Relaxed structures from a DFT study of interstitial Au in La2O3 (Ia-3)

They can include metastable forms and reference structures, such as a clean host or a free molecule. Learned potentials proposed many of the starting structures, and made any amorphous part.

A periodic cell (AuLa64O96, charge +1), relaxed in r2SCAN:
161
Lattice="-11.3787 -11.3787 0 -11.3787 0 -11.3787 0 -11.3787 -11.3787" pbc="T T T"
O -13.019 -12.872 -21.601
O -15.925 -15.495 -21.296
O -18.539 -18.231 -21.177
La -14.566 -17.076 -19.91
La -13.904 -11.379 -19.911
Au -10.519 -11.38 -19.915
La -17.069 -14.223 -19.587
La -11.465 -8.397 -19.594
O -15.601 -12.545 -18.651
O -18.524 -15.909 -18.649
O -18.167 -21.162 -18.522
O -15.903 -18.642 -18.531
O -12.535 -12.965 -18.503
O -10.036 -10.051 -18.504
O -21.184 -18.506 -18.223
O -15.478 -15.604 -18.227
O -13.011 -9.885 -18.222
La -14.219 -19.582 -17.067
La -17.062 -17.058 -17.066
La -19.904 -14.543 -17.072
La -14.233 -13.908 -17.061
La -5.64 -11.386 -16.999
La -8.527 -8.826 -17.031
La -11.372 -5.671 -17.045
La -11.481 -11.335 -16.922
O -15.471 -21.291 -15.889
O -18.658 -18.528 -15.911
O -12.96 -15.61 -15.908
O -9.826 -12.815 -15.915
O -15.489 -9.908 -15.905
O -12.541 -18.654 -15.604
O -18.221 -15.485 -15.603
O -15.912 -12.963 -15.61
O -10.202 -9.768 -15.57
O -12.544 -7.272 -15.599
O -15.606 -18.224 -15.483
O -21.286 -15.906 -15.479
O -9.913 -15.901 -15.492
O -7.147 -10.2 -15.482
O -12.863 -12.552 -15.443
La -17.059 -19.9 -14.539
La -11.374 -14.238 -14.546
La -19.58 -17.066 -14.224
La -13.895 -17.066 -14.223
La -14.562 -11.371 -14.227
La -8.856 -11.375 -14.213
La -3.185 -11.386 -14.22
La -13.9 -5.687 -14.221
La -11.378 -19.897 -13.903
La -17.054 -14.232 -13.907
La -5.704 -14.23 -13.898
La -11.377 -8.522 -13.883
O -12.868 -21.581 -13.004
O -9.914 -18.235 -12.959
O -15.604 -15.912 -12.962
O -18.522 -12.553 -12.968
O -7.149 -12.536 -12.969
O -12.839 -10.218 -12.977
O -9.908 -6.847 -12.969
O -21.578 -12.987 -12.879
O -15.895 -9.785 -12.854
O -12.536 -15.481 -12.842
O -10.214 -12.965 -12.847
O -4.537 -9.792 -12.837
O -6.845 -7.267 -12.844
O -12.541 -4.103 -12.846
O -15.467 -12.844 -12.555
O -12.964 -18.525 -12.538
O -18.656 -15.603 -12.537
O -7.285 -15.605 -12.546
O -4.111 -12.849 -12.541
O -9.793 -9.921 -12.531
O -12.966 -7.154 -12.541
La -8.558 -19.6 -11.372
La -11.375 -17.055 -11.386
La -5.713 -17.063 -11.388
La -14.216 -14.556 -11.378
La -19.905 -13.927 -11.416
La -8.534 -13.89 -11.376
La -17.015 -11.372 -11.448
La -11.382 -11.388 -11.383
La -5.69 -11.382 -11.375
La -14.207 -8.865 -11.384
La -2.86 -8.851 -11.382
La -8.53 -8.213 -11.379
La -11.375 -5.706 -11.399
La -5.684 -5.699 -11.381
La -14.253 -3.193 -11.393
O -18.566 -9.898 -10.256
O -9.792 -15.597 -10.218
O -12.968 -12.848 -10.217
O -7.272 -9.918 -10.219
O -15.482 -7.151 -10.232
O -4.104 -7.155 -10.219
O -9.805 -4.251 -10.227
O -10.232 -18.627 -9.91
O -15.902 -15.494 -9.915
O -18.171 -12.969 -9.923
O -6.849 -12.963 -9.915
O -12.538 -9.797 -9.922
O -1.158 -9.794 -9.944
O -10.218 -7.286 -9.924
O -10.046 -1.331 -9.949
O -12.842 -15.917 -9.796
O -9.92 -12.539 -9.797
O -15.603 -10.225 -9.801
O -4.226 -10.217 -9.794
O -7.147 -6.852 -9.799
O -12.87 -4.585 -9.815
La -11.378 -14.225 -8.861
La -17.014 -8.478 -8.893
La -5.692 -8.539 -8.859
La -11.465 -2.982 -8.852
La -8.857 -17.051 -8.533
La -19.136 -11.374 -8.533
La -13.893 -11.379 -8.533
La -8.209 -11.381 -8.537
La -8.858 -5.708 -8.54
La -3.188 -5.684 -8.536
La -11.382 -8.537 -8.208
La -5.639 -2.9 -8.176
O -15.602 -12.535 -7.265
O -9.921 -10.222 -7.276
O -12.842 -6.842 -7.271
O -1.49 -6.793 -7.252
O -7.159 -4.528 -7.272
O -6.851 -9.796 -7.155
O -10.232 -4.135 -7.162
O -10.214 -15.474 -7.147
O -12.537 -12.964 -7.147
O -4.548 -7.263 -7.149
O -7.269 -12.84 -6.853
O -9.793 -7.163 -6.854
O -12.969 -9.912 -6.849
O -4.101 -4.228 -6.839
O -7.189 -1.477 -6.815
La -14.205 -13.895 -5.684
La -11.38 -11.373 -5.689
La -5.687 -11.374 -5.699
La -8.536 -8.869 -5.696
La -2.873 -8.186 -5.675
La -11.373 -5.707 -5.682
La -5.707 -5.689 -5.679
La -8.556 -3.158 -5.704
O -9.791 -12.836 -4.54
O -7.284 -7.15 -4.529
O -1.585 -4.225 -4.527
O -10.217 -9.791 -4.225
O -6.874 -4.089 -4.238
O -4.516 -1.593 -4.216
O -12.839 -12.537 -4.092
O -7.149 -10.22 -4.106
O -4.245 -6.839 -4.094
La -11.377 -14.232 -3.187
La -5.706 -8.525 -3.173
La -8.856 -11.378 -2.859
La -8.214 -5.689 -2.849
O -4.247 -4.539 -1.595
O -6.875 -7.285 -1.456
O -9.83 -9.943 -1.156
La -0.109 -0.045 -0.149

A periodic cell (AuLa64O96, charge -1), relaxed in r2SCAN:
161
Lattice="-11.3787 -11.3787 0 -11.3787 0 -11.3787 0 -11.3787 -11.3787" pbc="T T T"
O -12.916 -12.812 -21.608
O -15.753 -15.541 -21.229
O -18.553 -18.349 -21.141
La -14.504 -17.108 -19.924
La -13.815 -11.335 -19.919
La -11.319 -8.484 -19.573
La -17.203 -14.645 -19.543
O -9.895 -10.215 -18.645
O -18.226 -21.181 -18.506
O -15.88 -18.688 -18.503
O -12.492 -12.943 -18.543
O -15.445 -12.392 -18.484
O -18.626 -16.135 -18.39
O -21.18 -18.538 -18.19
O -15.482 -15.675 -18.183
O -12.918 -9.877 -18.221
La -14.191 -19.604 -17.076
La -22.746 -17.072 -17.08
La -14.22 -13.876 -17.085
La -17.06 -11.413 -17.07
La -11.375 -11.366 -17.07
La -8.542 -8.849 -17.076
La -17.038 -17.128 -16.978
La -19.929 -14.59 -17.026
O -15.467 -21.31 -15.953
O -18.651 -18.559 -15.862
O -12.943 -15.605 -15.929
O -9.793 -12.841 -15.917
O -15.489 -9.905 -15.894
O -12.505 -18.651 -15.627
O -15.915 -12.976 -15.591
O -10.217 -9.789 -15.596
O -12.554 -7.256 -15.591
O -15.563 -18.267 -15.457
O -9.911 -15.904 -15.512
O -18.221 -15.501 -15.54
O -12.842 -12.534 -15.488
O -21.309 -15.917 -15.448
O -7.13 -10.263 -15.423
La -17.052 -19.897 -14.598
La -11.377 -14.228 -14.557
La -3.1 -11.359 -14.275
La -19.587 -17.077 -14.201
La -13.872 -17.059 -14.244
La -14.551 -11.374 -14.222
La -8.905 -11.402 -14.22
La -13.938 -5.653 -14.185
La -11.347 -19.912 -13.921
La -17.06 -14.228 -13.885
La -5.694 -14.209 -13.921
La -11.399 -8.519 -13.892
O -12.778 -21.606 -12.982
O -9.92 -18.232 -12.98
O -15.6 -15.919 -12.973
O -18.52 -12.543 -12.964
O -12.835 -10.217 -12.956
O -9.935 -6.837 -12.956
O -12.563 -15.479 -12.863
O -7.184 -12.547 -12.91
O -4.382 -9.652 -12.944
O -21.58 -12.973 -12.842
O -10.252 -12.975 -12.847
O -15.904 -9.792 -12.838
O -6.848 -7.328 -12.83
O -12.588 -4.057 -12.819
O -7.338 -15.578 -12.718
O -12.953 -18.527 -12.599
O -4.148 -12.712 -12.627
O -18.651 -15.625 -12.52
O -15.471 -12.839 -12.534
O -9.798 -9.913 -12.542
O -12.978 -7.131 -12.533
La -5.776 -11.075 -11.789
La -8.521 -19.587 -11.38
La -17.05 -17.086 -11.387
La -11.418 -17.089 -11.395
La -14.222 -14.553 -11.385
La -19.896 -13.894 -11.378
La -22.716 -11.368 -11.383
La -17.062 -11.379 -11.375
La -11.35 -11.391 -11.386
La -14.242 -8.842 -11.372
La -2.761 -8.825 -11.379
La -8.574 -8.181 -11.371
La -11.41 -5.644 -11.381
La -8.511 -14.06 -11.33
La -14.291 -3.084 -11.333
La -5.858 -16.894 -11.228
O -10.015 -15.567 -10.335
O -7.32 -9.907 -10.258
O -12.945 -12.831 -10.221
O -18.649 -9.949 -10.225
O -15.505 -7.156 -10.19
O -4.086 -7.113 -10.238
O -9.784 -4.221 -10.233
O -10.21 -18.615 -9.937
O -15.924 -15.477 -9.929
O -18.212 -12.966 -9.915
O -12.526 -9.787 -9.918
O -1.066 -9.77 -9.919
O -10.245 -7.249 -9.914
O -12.893 -15.903 -9.796
O -7.244 -15.399 -9.822
O -9.81 -12.566 -9.787
O -15.593 -10.228 -9.8
O -4.111 -10.023 -9.847
O -7.148 -6.855 -9.796
O -12.812 -4.507 -9.785
O -9.885 -1.159 -9.798
Au -5.371 -12.133 -9.27
La -11.396 -14.232 -8.879
La -17.064 -8.536 -8.854
La -5.671 -8.533 -8.874
La -11.362 -2.831 -8.874
La -8.794 -16.94 -8.66
La -19.576 -11.374 -8.534
La -13.885 -11.37 -8.54
La -8.242 -11.336 -8.47
La -8.858 -5.685 -8.545
La -3.174 -5.687 -8.538
La -11.366 -8.532 -8.213
La -5.682 -2.843 -8.213
O -15.596 -12.536 -7.286
O -9.892 -10.222 -7.281
O -12.801 -6.877 -7.278
O -1.46 -6.828 -7.27
O -7.147 -4.53 -7.297
O -10.23 -15.455 -7.166
O -12.541 -12.954 -7.16
O -4.529 -7.285 -7.159
O -10.206 -4.108 -7.171
O -6.867 -9.787 -7.147
O -7.322 -12.908 -6.871
O -9.77 -7.155 -6.852
O -4.099 -4.226 -6.857
O -7.267 -1.466 -6.857
O -12.93 -9.925 -6.849
La -14.215 -13.904 -5.704
La -11.358 -11.403 -5.696
La -8.516 -8.852 -5.669
La -2.839 -8.199 -5.683
La -11.363 -5.679 -5.701
La -5.688 -5.686 -5.701
La -8.529 -3.171 -5.708
La -5.685 -0.011 -5.692
O -9.8 -12.851 -4.513
O -7.253 -7.16 -4.548
O -1.6 -4.223 -4.507
O -6.829 -4.09 -4.285
O -4.5 -1.584 -4.253
O -10.211 -9.809 -4.245
O -12.816 -12.54 -4.128
O -7.143 -10.204 -4.089
O -4.228 -6.827 -4.1
La -11.391 -14.229 -3.153
La -5.683 -8.51 -3.147
La -8.843 -11.386 -2.851
La -8.211 -5.704 -2.878
O -4.27 -4.442 -1.539
O -6.871 -7.241 -1.449
O -9.759 -9.921 -1.187

A periodic cell (AuLa64O96, charge -3, atomic moments summing to 0.8 μB), relaxed in r2SCAN:
161
Lattice="-11.3787 -11.3787 0 -11.3787 0 -11.3787 0 -11.3787 -11.3787" pbc="T T T"
La -14.344 -14.435 -22.661
O -12.855 -12.835 -21.627
O -15.763 -15.661 -21.205
O -18.571 -18.388 -21.132
La -14.5 -17.139 -19.91
La -13.914 -11.382 -19.949
La -11.364 -8.506 -19.58
La -17.217 -14.66 -19.511
O -9.917 -10.224 -18.664
O -18.25 -21.184 -18.554
O -15.888 -18.713 -18.485
O -12.499 -12.965 -18.542
O -18.642 -16.171 -18.368
O -15.432 -12.359 -18.384
O -21.22 -18.545 -18.201
O -15.485 -15.697 -18.154
O -12.939 -9.876 -18.205
La -14.216 -13.885 -17.073
La -17.052 -11.429 -17.062
La -11.385 -11.374 -17.074
La -8.56 -8.86 -17.09
La -14.205 -19.617 -17.047
La -17.043 -17.155 -16.953
La -19.938 -14.599 -17.026
O -15.508 -21.311 -15.967
O -18.692 -18.564 -15.854
O -12.922 -15.618 -15.918
O -9.789 -12.84 -15.926
O -15.49 -9.899 -15.871
O -12.51 -18.657 -15.614
O -15.907 -12.988 -15.561
O -7.178 -10.281 -15.587
O -10.24 -9.773 -15.597
O -12.571 -7.251 -15.591
O -21.33 -15.906 -15.458
O -9.905 -15.905 -15.505
O -18.227 -15.494 -15.539
O -12.838 -12.535 -15.475
O -15.578 -18.277 -15.43
La -17.148 -19.951 -14.561
La -11.35 -14.208 -14.546
La -3.103 -11.352 -14.292
La -19.599 -17.053 -14.193
La -13.879 -17.066 -14.242
La -14.552 -11.375 -14.217
La -8.868 -11.333 -14.186
La -13.95 -5.642 -14.167
La -11.35 -19.914 -13.915
La -17.063 -14.224 -13.879
La -5.674 -14.205 -13.931
La -11.414 -8.52 -13.885
O -12.771 -21.602 -12.988
O -9.918 -18.228 -12.984
O -15.59 -15.897 -12.978
O -7.174 -12.587 -12.973
O -18.528 -12.531 -12.969
O -12.864 -10.219 -12.953
O -4.351 -9.637 -12.953
O -9.94 -6.833 -12.97
O -12.555 -15.472 -12.863
O -21.58 -12.975 -12.852
O -6.827 -7.178 -12.856
O -10.244 -12.95 -12.84
O -15.918 -9.794 -12.831
O -12.574 -4.071 -12.82
O -7.314 -15.593 -12.706
O -4.101 -12.742 -12.75
O -12.944 -18.519 -12.594
O -18.656 -15.584 -12.521
O -15.473 -12.834 -12.525
O -9.899 -9.889 -12.512
O -12.992 -7.133 -12.526
La -5.856 -11.009 -11.826
La -8.53 -19.596 -11.384
La -17.054 -17.056 -11.386
La -11.408 -17.077 -11.398
La -14.216 -14.548 -11.388
La -19.908 -13.892 -11.382
La -22.729 -11.372 -11.382
La -17.068 -11.383 -11.378
La -11.348 -11.397 -11.381
La -14.244 -8.854 -11.365
La -2.78 -8.817 -11.374
La -8.519 -8.208 -11.443
La -11.415 -5.657 -11.371
La -8.457 -14.051 -11.307
La -5.858 -16.918 -11.213
O -10.007 -15.566 -10.32
O -12.959 -12.837 -10.217
O -18.66 -9.963 -10.243
O -7.317 -9.876 -10.19
O -15.499 -7.202 -10.175
O -4.079 -7.076 -10.242
O -9.784 -4.229 -10.241
O -10.227 -18.631 -9.942
O -15.908 -15.448 -9.925
O -18.219 -12.975 -9.926
O -12.544 -9.79 -9.903
O -1.09 -9.786 -9.93
O -10.244 -7.266 -9.92
O -12.889 -15.906 -9.8
O -7.25 -15.47 -9.796
O -9.832 -12.558 -9.767
O -15.6 -10.252 -9.803
O -4.141 -9.958 -9.808
O -7.149 -6.833 -9.822
O -12.815 -4.522 -9.763
O -9.881 -1.165 -9.804
Au -5.166 -12.557 -9.717
La -11.386 -14.226 -8.883
La -17.064 -8.555 -8.858
La -5.674 -8.522 -8.869
La -11.369 -2.838 -8.874
La -8.804 -16.964 -8.65
La -8.861 -5.704 -8.564
La -19.588 -11.383 -8.545
La -13.887 -11.376 -8.537
La -8.162 -11.356 -8.506
La -3.178 -5.678 -8.537
La -11.35 -8.546 -8.214
La -5.695 -2.853 -8.22
O -15.6 -12.552 -7.321
O -9.876 -10.237 -7.286
O -12.791 -6.901 -7.256
O -1.478 -6.828 -7.269
O -7.153 -4.546 -7.304
O -10.237 -15.459 -7.163
O -12.539 -12.955 -7.166
O -10.205 -4.124 -7.166
O -6.836 -9.808 -7.134
O -4.53 -7.271 -7.147
O -7.286 -12.941 -6.873
O -9.76 -7.167 -6.858
O -4.112 -4.225 -6.856
O -7.281 -1.48 -6.884
O -12.934 -9.937 -6.835
La -14.222 -13.902 -5.716
La -17.077 -11.384 -5.722
La -11.344 -11.41 -5.714
La -8.51 -8.868 -5.683
La -2.851 -8.204 -5.679
La -11.356 -5.692 -5.695
La -5.694 -5.687 -5.701
La -0.005 -5.699 -5.699
La -8.535 -3.169 -5.706
O -7.258 -7.164 -4.553
O -9.793 -12.852 -4.521
O -1.619 -4.22 -4.506
O -10.212 -9.805 -4.254
O -6.835 -4.1 -4.292
O -4.513 -1.59 -4.307
O -12.811 -12.543 -4.149
O -7.157 -10.197 -4.076
O -4.245 -6.82 -4.089
La -11.411 -14.227 -3.15
La -5.692 -8.514 -3.144
La -8.855 -11.385 -2.853
La -8.201 -5.7 -2.872
O -4.272 -4.463 -1.516
O -6.881 -7.26 -1.45
O -9.758 -9.919 -1.194

A periodic cell (AuLa64O96, charge -2, atomic moments summing to 0.4 μB), relaxed in r2SCAN:
161
Lattice="-11.3787 -11.3787 0 -11.3787 0 -11.3787 0 -11.3787 -11.3787" pbc="T T T"
O -12.926 -12.819 -21.603
O -15.748 -15.538 -21.221
O -18.56 -18.35 -21.146
La -14.505 -17.111 -19.919
La -13.832 -11.343 -19.912
La -11.332 -8.485 -19.581
La -17.196 -14.64 -19.529
O -9.904 -10.214 -18.661
O -18.235 -21.182 -18.556
O -15.888 -18.693 -18.499
O -12.486 -12.951 -18.536
O -15.444 -12.419 -18.482
O -18.623 -16.139 -18.387
O -21.197 -18.53 -18.209
O -15.479 -15.685 -18.171
O -12.923 -9.881 -18.219
La -14.216 -19.605 -17.052
La -14.211 -13.881 -17.077
La -17.062 -11.416 -17.084
La -11.357 -11.368 -17.062
La -8.541 -8.852 -17.094
La -17.044 -17.145 -16.96
La -19.935 -14.59 -17.033
O -15.492 -21.313 -15.955
O -18.678 -18.562 -15.859
O -12.935 -15.608 -15.922
O -9.778 -12.834 -15.916
O -15.493 -9.903 -15.902
O -12.513 -18.652 -15.622
O -15.912 -12.972 -15.595
O -7.165 -10.281 -15.577
O -10.218 -9.773 -15.595
O -12.567 -7.253 -15.603
O -21.325 -15.905 -15.462
O -9.909 -15.902 -15.513
O -18.223 -15.489 -15.546
O -12.832 -12.532 -15.482
O -15.58 -18.272 -15.436
La -17.14 -19.946 -14.556
La -11.352 -14.211 -14.55
La -3.112 -11.356 -14.283
La -19.589 -17.053 -14.2
La -13.883 -17.063 -14.241
La -14.554 -11.371 -14.232
La -8.852 -11.33 -14.178
La -13.939 -5.657 -14.188
La -11.357 -19.91 -13.916
La -17.061 -14.218 -13.89
La -5.689 -14.216 -13.934
La -11.407 -8.521 -13.893
O -12.777 -21.608 -12.986
O -9.92 -18.23 -12.986
O -15.591 -15.893 -12.979
O -18.525 -12.53 -12.97
O -12.865 -10.219 -12.958
O -9.929 -6.841 -12.977
O -12.555 -15.472 -12.864
O -7.173 -12.603 -12.926
O -4.354 -9.652 -12.944
O -6.825 -7.182 -12.857
O -21.589 -12.973 -12.85
O -10.239 -12.961 -12.837
O -15.914 -9.79 -12.843
O -12.584 -4.066 -12.822
O -7.333 -15.592 -12.711
O -4.125 -12.741 -12.669
O -12.954 -18.524 -12.592
O -18.649 -15.581 -12.525
O -15.47 -12.83 -12.539
O -9.897 -9.898 -12.522
O -12.984 -7.133 -12.536
La -5.805 -11.063 -11.824
La -8.526 -19.587 -11.385
La -17.054 -17.06 -11.393
La -11.417 -17.082 -11.399
La -14.219 -14.547 -11.39
La -19.904 -13.89 -11.386
La -22.731 -11.371 -11.386
La -17.064 -11.379 -11.379
La -11.36 -11.388 -11.39
La -14.246 -8.845 -11.376
La -2.776 -8.823 -11.377
La -8.509 -8.226 -11.447
La -11.392 -5.672 -11.383
La -8.498 -14.054 -11.332
La -14.289 -3.09 -11.339
La -5.856 -16.892 -11.224
O -10.008 -15.567 -10.337
O -12.954 -12.835 -10.218
O -18.655 -9.95 -10.243
O -7.344 -9.897 -10.186
O -15.504 -7.153 -10.19
O -4.088 -7.103 -10.241
O -9.782 -4.228 -10.238
O -10.216 -18.617 -9.943
O -15.91 -15.457 -9.927
O -18.219 -12.969 -9.927
O -12.544 -9.783 -9.913
O -1.072 -9.778 -9.922
O -10.238 -7.269 -9.925
O -12.889 -15.905 -9.799
O -7.238 -15.399 -9.815
O -9.814 -12.567 -9.782
O -15.598 -10.227 -9.804
O -4.106 -10.011 -9.809
O -7.141 -6.851 -9.817
O -12.805 -4.524 -9.786
O -9.897 -1.165 -9.804
Au -5.415 -12.143 -9.309
La -11.393 -14.229 -8.885
La -17.068 -8.535 -8.864
La -5.685 -8.533 -8.875
La -11.367 -2.841 -8.874
La -8.793 -16.941 -8.658
La -8.856 -5.707 -8.564
La -19.584 -11.377 -8.549
La -13.886 -11.368 -8.542
La -8.248 -11.323 -8.471
La -3.178 -5.684 -8.545
La -11.365 -8.532 -8.22
La -5.69 -2.847 -8.22
O -15.593 -12.549 -7.313
O -9.903 -10.218 -7.269
O -12.806 -6.88 -7.274
O -1.469 -6.828 -7.276
O -7.152 -4.541 -7.308
O -10.234 -15.454 -7.175
O -12.538 -12.952 -7.163
O -4.535 -7.281 -7.162
O -10.208 -4.116 -7.175
O -6.87 -9.779 -7.128
O -7.325 -12.908 -6.852
O -9.773 -7.157 -6.856
O -4.107 -4.23 -6.859
O -7.277 -1.473 -6.884
O -12.946 -9.923 -6.841
La -11.372 -17.071 -5.708
La -14.223 -13.905 -5.715
La -17.069 -11.382 -5.722
La -11.369 -11.398 -5.697
La -8.523 -8.852 -5.667
La -2.847 -8.2 -5.692
La -11.365 -5.682 -5.7
La -5.695 -5.687 -5.709
La -8.532 -3.164 -5.71
O -9.808 -12.848 -4.52
O -7.259 -7.161 -4.548
O -1.612 -4.223 -4.513
O -6.833 -4.098 -4.294
O -4.51 -1.589 -4.279
O -10.218 -9.804 -4.24
O -12.825 -12.542 -4.136
O -7.149 -10.207 -4.089
O -4.235 -6.826 -4.104
La -11.402 -14.228 -3.161
La -5.688 -8.511 -3.152
La -8.852 -11.386 -2.856
La -8.207 -5.7 -2.877
O -6.872 -7.244 -1.451
O -4.268 -4.457 -1.534
O -9.766 -9.922 -1.187

A periodic cell (AuLa64O96, atomic moments summing to 0.8 μB), relaxed in r2SCAN:
161
Lattice="-11.3787 -11.3787 0 -11.3787 0 -11.3787 0 -11.3787 -11.3787" pbc="T T T"
O -12.955 -12.854 -21.592
O -15.906 -15.48 -21.29
O -18.536 -18.23 -21.167
La -14.55 -17.066 -19.915
La -13.874 -11.401 -19.884
La -17.051 -14.223 -19.568
La -11.377 -8.538 -19.571
O -18.528 -15.902 -18.667
O -15.588 -12.551 -18.624
O -9.918 -10.228 -18.65
O -18.229 -21.181 -18.541
O -15.907 -18.648 -18.539
O -12.522 -12.979 -18.501
O -21.183 -18.532 -18.231
O -15.469 -15.604 -18.227
O -12.956 -9.917 -18.205
La -14.205 -19.572 -17.089
La -17.065 -17.043 -17.093
La -19.916 -14.542 -17.086
La -17.057 -11.378 -17.057
La -8.553 -8.872 -17.093
La -11.382 -17.063 -17.043
La -14.215 -13.9 -17.047
La -11.375 -11.381 -17.047
O -15.494 -21.298 -15.981
O -18.646 -18.528 -15.979
O -12.972 -15.614 -15.873
O -9.783 -12.83 -15.876
O -15.48 -9.912 -15.894
O -12.542 -18.653 -15.592
O -18.234 -15.467 -15.619
O -15.899 -12.962 -15.592
O -10.216 -9.788 -15.596
O -12.543 -7.266 -15.604
O -15.599 -18.217 -15.524
O -21.316 -15.893 -15.514
O -9.921 -15.903 -15.463
O -12.835 -12.54 -15.463
O -7.159 -10.228 -15.529
La -17.068 -19.914 -14.756
La -11.376 -14.22 -14.53
La -19.615 -17.032 -14.254
La -3.142 -11.415 -14.256
La -13.907 -17.085 -14.198
La -14.55 -11.373 -14.211
La -8.85 -11.355 -14.202
La -13.904 -5.686 -14.224
La -11.366 -19.923 -13.896
La -17.066 -14.215 -13.897
La -5.689 -14.229 -13.895
La -11.393 -8.522 -13.896
O -12.794 -21.622 -12.955
O -9.913 -18.233 -12.959
O -18.523 -12.529 -12.965
O -12.844 -10.211 -12.956
O -4.37 -9.946 -12.976
O -7.005 -7.12 -12.973
O -9.96 -6.827 -12.954
O -15.618 -15.909 -12.938
O -7.137 -12.533 -12.939
O -12.543 -15.493 -12.833
O -21.592 -12.972 -12.85
O -10.213 -12.946 -12.833
O -15.909 -9.793 -12.833
O -12.541 -4.096 -12.848
O -12.945 -18.552 -12.526
O -18.66 -15.566 -12.54
O -7.273 -15.602 -12.533
O -4.094 -12.88 -12.54
O -15.481 -12.841 -12.534
O -9.811 -9.891 -12.527
O -12.982 -7.145 -12.536
Au -5.689 -8.535 -11.862
La -8.536 -19.586 -11.374
La -11.375 -17.072 -11.373
La -5.693 -17.064 -11.37
La -14.217 -14.545 -11.375
La -19.916 -13.888 -11.378
La -8.539 -13.898 -11.377
La -17.066 -11.38 -11.374
La -11.38 -11.368 -11.368
La -14.226 -8.859 -11.373
La -11.396 -5.673 -11.378
La -14.217 -3.182 -11.374
La -11.358 -0.021 -11.378
La -17.107 -16.963 -11.319
La -5.649 -11.485 -11.318
La -2.755 -8.885 -11.348
La -8.622 -8.185 -11.345
O -9.792 -15.611 -10.226
O -12.964 -12.833 -10.225
O -18.652 -9.918 -10.221
O -15.487 -7.15 -10.216
O -9.8 -4.219 -10.214
O -7.378 -9.958 -10.145
O -4.005 -7.115 -10.147
O -10.227 -18.657 -9.911
O -15.912 -15.454 -9.906
O -18.229 -12.968 -9.914
O -6.844 -12.994 -9.905
O -12.535 -9.787 -9.908
O -1.127 -9.813 -9.901
O -10.252 -7.259 -9.899
O -12.836 -15.898 -9.796
O -9.922 -12.55 -9.795
O -15.603 -10.218 -9.787
O -12.844 -4.528 -9.787
O -9.913 -1.168 -9.787
O -4.199 -10.288 -9.723
O -7.18 -6.782 -9.721
La -11.379 -14.224 -8.867
La -17.071 -8.535 -8.864
La -11.379 -2.849 -8.851
La -5.69 -8.536 -8.831
La -8.867 -17.07 -8.537
La -19.586 -11.381 -8.542
La -13.89 -11.377 -8.535
La -8.222 -11.39 -8.512
La -8.885 -5.671 -8.503
La -3.159 -5.681 -8.514
La -11.381 -8.531 -8.188
La -5.704 -2.847 -8.191
O -15.606 -12.547 -7.288
O -9.918 -10.214 -7.268
O -1.463 -6.857 -7.268
O -12.84 -6.841 -7.266
O -10.221 -15.486 -7.165
O -12.535 -12.963 -7.163
O -7.167 -4.517 -7.248
O -6.843 -9.797 -7.13
O -4.535 -7.275 -7.13
O -10.233 -4.091 -7.122
O -7.288 -1.466 -6.853
O -7.249 -12.849 -6.831
O -12.956 -9.913 -6.85
O -9.804 -7.153 -6.823
O -4.126 -4.222 -6.833
La -14.218 -13.907 -5.708
La -11.37 -11.381 -5.699
La -8.531 -8.864 -5.682
La -2.849 -8.205 -5.678
La -5.698 -5.69 -5.683
La -0.013 -5.686 -5.701
La -8.54 -3.168 -5.669
La -5.693 -0.029 -5.716
O -9.788 -12.84 -4.541
O -7.28 -7.153 -4.517
O -1.592 -4.229 -4.538
O -10.217 -9.8 -4.227
O -6.855 -4.105 -4.216
O -4.521 -1.604 -4.241
O -12.82 -12.557 -4.134
O -7.147 -10.216 -4.097
O -4.233 -6.848 -4.096
La -11.377 -14.225 -3.185
La -5.69 -8.531 -3.162
La -8.853 -11.382 -2.85
La -8.204 -5.689 -2.834
O -4.233 -4.537 -1.583
O -6.85 -7.272 -1.453
O -9.775 -9.923 -1.161
